Within PBE+D3(BJ), Ga1 In1 Se2 Te1 (#160) is found to have a lattice constant a of 3.974 Å, a lattice constant c of 26.98 Å, a density of 6.347 g/cm³ and a mean distance to the nearest neighbour of 2.726 Å. Co4 Li3 Nb1 O8 (#12) was studied in PBE+U, where its lattice constant a equals 10.32 Å, its lattice constant b equals 6.094 Å, its lattice constant c equals 6.096 Å and its β of the conventional cell equals 125.9 °. Within GGA-PBEsol, lanthanum yttrium oxide (#156) (7.5 GPa) is found to have a lattice constant a of 3.742 Å, a lattice constant c of 5.722 Å, a density of 6.601 g/cm³, a mean distance to the nearest neighbour of 2.279 Å, a shortest distance from O to its first shell of neighbours of 2.174 Å and a longest distance from O to its first shell of neighbours of 3.023 Å. Within GGA-PBE, LaYAl2O6 (R32) (-2% biaxial strain in the (0001) plane) is found to have a lattice constant a of 5.255 Å, a lattice constant c of 13.13 Å, a density of 5.993 g/cm³, a mean distance to the nearest neighbour of 1.980 Å, a shortest distance from La to its first shell of neighbours of 2.389 Å and a longest distance from La to its first shell of neighbours of 2.389 Å. Within r²SCAN, O6 Pb1 Sn2 Zr1 (#225) is found to have a lattice constant a of 8.368 Å, a density of 7.163 g/cm³ and a mean distance to the nearest neighbour of 2.248 Å. Experiment gives unstrained YCo5 (P6/mmm) a = 4.935, c = 3.964 Å and a density of 7.6 g/cm³ (X-ray density). CaCu5-type YCo5 (biaxially strained by +2.25% in the (0001) plane) was studied in GGA-PBEsol, where its lattice constant a equals 4.947 Å, its lattice constant c equals 3.824 Å, its density equals 7.859 g/cm³, its mean distance to the nearest neighbour equals 2.465 Å, its shortest distance from Y to its first shell of neighbours equals 2.856 Å and its longest distance from Y to its first shell of neighbours equals 3.126 Å. PbAl2HfO6 (I-42m) was studied in r²SCAN, where its lattice constant a equals 5.225 Å, its lattice constant c equals 7.538 Å, its density equals 8.644 g/cm³ and its mean distance to the nearest neighbour equals 1.991 Å. Within GGA-PBEsol, B7 N4 P3 (#160) (biaxially strained by -0.75% in the (0001) plane) is found to have a lattice constant a of 2.820 Å, a lattice constant c of 49.51 Å, a density of 3.282 g/cm³, a mean distance to the nearest neighbour of 1.651 Å, a shortest distance from P to its first shell of neighbours of 1.812 Å and a longest distance from P to its first shell of neighbours of 1.974 Å. Within PBE+U, Be3 Co1 Fe8 O16 (#115) is found to have a lattice constant a of 5.815 Å and a lattice constant c of 8.237 Å. MgZn2HgSe4 (Pmm2) (+1% biaxial strain in the (001) plane) was studied in GGA-PBE, where its lattice constant a equals 4.222 Å, its lattice constant b equals 8.415 Å, its lattice constant c equals 5.914 Å, its density equals 5.306 g/cm³, its mean distance to the nearest neighbour equals 2.542 Å and its shortest distance from Mg to its first shell of neighbours equals 2.592 Å. Within GGA-PBE, Fe4 Mn1 P2 Si1 (#140) is found to have a lattice constant a of 5.975 Å and a lattice constant c of 10.14 Å. Fe6 Ga1 Sn1 (#123) (15 GPa) was studied in GGA-PBEsol, where its lattice constant a equals 3.620 Å, its lattice constant c equals 7.068 Å, its density equals 9.386 g/cm³, its mean distance to the nearest neighbour equals 2.493 Å, its shortest distance from Sn to its first shell of neighbours equals 2.560 Å and its longest distance from Sn to its first shell of neighbours equals 2.590 Å. Co1 Fe6 Mn1 (#123) (biaxially strained by -0.5% in the (001) plane) was studied in GGA-PBE, where its lattice constant a equals 5.645 Å, its lattice constant c equals 2.843 Å, its density equals 8.230 g/cm³, its mean distance to the nearest neighbour equals 2.446 Å, its shortest distance from Co to its first shell of neighbours equals 2.458 Å and its longest distance from Co to its first shell of neighbours equals 2.458 Å. Experimentally, P4 Sr3 (Fdd2) has a = 14.3, b = 17.372, c = 5.839 Å (diffraction, on the paper's own axes). Within GGA-PBEsol, P4 Sr3 (#43) (under uniaxial strain of +4.5% in the [001] direction) is found to have a lattice constant a of 14.06 Å, a lattice constant b of 16.99 Å, a lattice constant c of 6.054 Å, a density of 3.553 g/cm³, a mean distance to the nearest neighbour of 2.576 Å and a shortest distance from P to its first shell of neighbours of 2.237 Å. Mn3 Ni2 O8 V1 (#12) was studied in PBE+U, where its lattice constant a equals 19.38 Å, its lattice constant b equals 6.173 Å, its lattice constant c equals 5.366 Å and its β of the conventional cell equals 99.30 °. Within GGA-PBE, Ti2NbN3 (P-3m1) (-1.5% uniaxial strain along [0001]) is found to have a lattice constant a of 3.048 Å, a lattice constant c of 7.411 Å, a density of 6.426 g/cm³, a mean distance to the nearest neighbour of 2.133 Å, a shortest distance from Ti to its first shell of neighbours of 2.115 Å and a longest distance from Ti to its first shell of neighbours of 2.137 Å. Within GGA-PBEsol, Ag2 Cu1 Sn1 (#11) (under uniaxial strain of +1% in the [001] direction) is found to have a lattice constant a of 4.860 Å, a lattice constant b of 4.557 Å, a lattice constant c of 6.071 Å, a density of 9.830 g/cm³, a mean distance to the nearest neighbour of 2.738 Å and a shortest distance from Cu to its first shell of neighbours of 2.693 Å. Within GGA-PBEsol, Co1 Fe8 Mn3 (#155) is found to have a lattice constant a of 4.219 Å, a lattice constant c of 23.15 Å, a density of 9.359 g/cm³, a mean distance to the nearest neighbour of 2.381 Å, a shortest distance from Co to its first shell of neighbours of 2.387 Å and a longest distance from Co to its first shell of neighbours of 2.436 Å. Nb1 O10 Ta3 (#6) was studied in GGA-PBE, where its lattice constant a equals 3.927 Å, its lattice constant b equals 3.863 Å, its lattice constant c equals 13.10 Å, its density equals 6.651 g/cm³, its mean distance to the nearest neighbour equals 1.902 Å and its β of the conventional cell equals 90.05 °. Within GGA-PBEsol, Ti5CN4 (C2/m) is found to have a lattice constant a of 9.909 Å, a lattice constant b of 2.986 Å, a lattice constant c of 7.318 Å, a density of 5.419 g/cm³, a mean distance to the nearest neighbour of 2.097 Å and a β of the conventional cell of 119.5 °. Within GGA-PBEsol, BaNiSTe (Pmm2) is found to have a lattice constant a of 4.518 Å, a lattice constant b of 4.677 Å, a lattice constant c of 9.341 Å, a density of 5.984 g/cm³ and a mean distance to the nearest neighbour of 2.609 Å. Within r²SCAN, Mo3 N4 W1 (#164) is found to have a lattice constant a of 2.846 Å, a lattice constant c of 11.47 Å, a density of 10.89 g/cm³, a mean distance to the nearest neighbour of 2.162 Å, a shortest distance from N to its first shell of neighbours of 2.139 Å and a longest distance from N to its first shell of neighbours of 2.215 Å. Mg1 Mn3 O8 Zn4 (#8) was studied in PBE+U, where its lattice constant a equals 11.55 Å, its lattice constant b equals 6.708 Å, its lattice constant c equals 5.357 Å and its β of the conventional cell equals 90.10 °. MnN (P63mc) was studied in GGA-PBEsol, where its lattice constant a equals 2.911 Å, its lattice constant c equals 5.175 Å, its density equals 6.031 g/cm³, its mean distance to the nearest neighbour equals 1.832 Å and its shortest distance from Mn to another atom equals 1.832 Å. Within GGA-PBE, RbAsF6 (R-3) (-1.6% uniaxial strain along [0001]) is found to have a lattice constant a of 5.689 Å, a density of 3.187 g/cm³, a mean distance to the nearest neighbour of 1.926 Å, a shortest distance from Rb to its first shell of neighbours of 2.974 Å and a longest distance from Rb to its first shell of neighbours of 2.974 Å. Hf1 Ti1 W4 (#216) was studied in GGA-PBE, where its lattice constant a equals 7.547 Å, its density equals 14.86 g/cm³, its mean distance to the nearest neighbour equals 2.821 Å, its shortest distance from W to its first shell of neighbours equals 2.667 Å and its longest distance from W to its first shell of neighbours equals 2.670 Å. Measurements on Fe2B (CuAl2 type, I4/mcm) find a = 5.078 Å. Measurements on Fe2B (tetragonal, I4/mcm) find a density of 7.3 g/cm³. Fe2B (I4/mcm) (spins alternating (001) planes) was studied in DFT-LDA, where its lattice constant a equals 4.937 Å, its lattice constant c equals 4.008 Å, its density equals 8.328 g/cm³ and its mean distance to the nearest neighbour equals 2.075 Å. Within GGA-PBE, Mn2CoGaN (P4/mmm) is found to have a lattice constant a of 3.751 Å, a lattice constant c of 3.813 Å, a density of 7.818 g/cm³, a mean distance to the nearest neighbour of 2.037 Å, a shortest distance from Ga to its first shell of neighbours of 2.652 Å and a longest distance from Ga to its first shell of neighbours of 2.674 Å. Within GGA-PBEsol, SnSi4C3Ge2 (P3m1) (at 2.5 GPa) is found to have a lattice constant a of 3.437 Å, a lattice constant c of 14.60 Å, a density of 4.585 g/cm³, a mean distance to the nearest neighbour of 1.999 Å, a shortest distance from Si to its first shell of neighbours of 1.858 Å and a longest distance from Si to its first shell of neighbours of 2.053 Å. As measured, unstrained LiNO3 (R-3c) has a = 4.692, c = 15.215 Å (single crystal, single-crystal X-ray diffraction) and a density of 2.38 g/cm³ (298 K). LiNO3 (R-3c) (+1.5% uniaxial strain along [11-20]) was studied in GGA-PBEsol, where its lattice constant a equals 4.692 Å, its lattice constant c equals 14.85 Å, its density equals 2.403 g/cm³, its mean distance to the nearest neighbour equals 1.433 Å, its shortest distance from O to its first shell of neighbours equals 1.261 Å and its longest distance from O to its first shell of neighbours equals 1.261 Å. Al1 B3 N4 (#187) was studied in PBE+D3(BJ), where its lattice constant a equals 2.706 Å, its lattice constant c equals 12.90 Å, its density equals 2.344 g/cm³ and its mean distance to the nearest neighbour equals 1.562 Å. C1 N1 Nb1 Zr1 (#160) was studied in GGA-PBEsol, where its lattice constant a equals 3.186 Å, its lattice constant c equals 15.66 Å, its density equals 7.604 g/cm³, its mean distance to the nearest neighbour equals 2.233 Å, its shortest distance from Zr to its first shell of neighbours equals 2.271 Å and its longest distance from Zr to its first shell of neighbours equals 2.295 Å.